At the GGA-PBE level, CoCuSi₂ [Pmn2₁, No. 31] ((100)-plane biaxial strain: -0.75%) shows a calculated energy gap of 0.00 eV.

According to optB88-vdW, Ge₂Sb₂Se₂Te₃ [Cm, No. 8] has a calculated energy gap of 0.00 eV.

According to GGA-PBE, InAl₄GaN₆ [P3m1, No. 156] has a calculated energy gap of 1.56 eV.

At the vdW-DF level, Rb2SiF6 [Fm-3m] (+1% uniaxial strain along [111], other dimensions held) shows a calculated energy gap of 7.14 eV.

According to HSE06@PBE, Al₂PAs [R3m, No. 160] (at 8 GPa) has a calculated energy gap of 1.93 eV.

According to RPBE, cubic perovskite PbSnO3 [Pm-3m] has a calculated energy gap of 1.21 eV. In experiments on PbSnO3 (Fd-3m), the band gap is 2.8 eV (powder, UV-vis diffuse reflectance).

At the GGA-PBE level, RuAl₂ [I4/mmm, No. 139] shows a calculated energy gap of 0.00 eV. In the lab, RuAl2 (Fddd) shows a band gap of 0.3 eV (polycrystal, 95% dense, Arrhenius fit of resistivity above 500 K).

At the HSE06@PBE level, Mg3Zn5O8 [P3m1] shows a calculated energy gap of 2.92 eV.

According to PBE+D3, low quartz (SiO₂) (uniaxial strain ∥ [0001]: -2.4%) has a calculated energy gap of 5.80 eV. Measurements on unstrained SiO2 (quartz, P3121) find a band gap of 9.0 eV (approximate).

According to rev-vdW-DF2, GaBP₂ [P3̄m1, No. 164] has a calculated energy gap of 0.00 eV.

At the GW (G0W0 from PBE) level, NaLi2H3 [P-3m1] (+1% uniaxial strain along [11-20]) shows a calculated energy gap of 5.80 eV.

According to PBE+U, EuSrO₂ [P4/mmm, No. 123] has a calculated energy gap of 0.35 eV.